Calculated properties

Zr$_{5}$VSb$_{2}$ (space group I4/mcm); r2SCAN, for the best-conducting or the mean polarisation (remark: above a zero of ε1 at 2.26 eV that is too damped to count); energy of the lowest plasmon for the best-conducting or the mean polarisation 17.40 eV
SrSi6N8 (space group Imm2); first-order quasi-harmonic phonons in HSE06 (with r2SCAN's k-mesh correction); volume at 300 K with vibrations by HSE06 11.81 Å³ per atom; share of the positive part of the expansion at 300 K that modes with a negative Grüneisen parameter cancel, by HSE06 5 %; vs measured: volume = 11.64 Å³/atom (diffraction)
ScHf$_{3}$N$_{2}$ (space group P$\bar{3}$m1); r2SCAN; volume 15.6 Å³/atom
Sr$_{3}$ZnTa$_{2}$O$_{9}$ (space group P$\bar{3}$m1); r2SCAN; energy of formation -3.10 eV/atom
Sr$_{3}$MoO$_{6}$ (space group Cmc2$_{1}$); r2SCAN; energy of formation -2.75 eV/atom
Ho$_{3}$IrB$_{7}$ (space group Cmcm); r2SCAN; shear modulus 155 GPa; Young's modulus 364 GPa
PrCuZn (space group Pnma); phonons alone in r2SCAN, at 300 K; mean free path of electrons at 300 K in r2SCAN, with any correction for spin-orbit coupling 3.0 nm; phonon-limited resistivity at 300 K in r2SCAN, with any correction for spin-orbit coupling 74.89 μΩ cm
CuPS (space group Pnma); r2SCAN+rVV10; energy of formation -0.30 eV/atom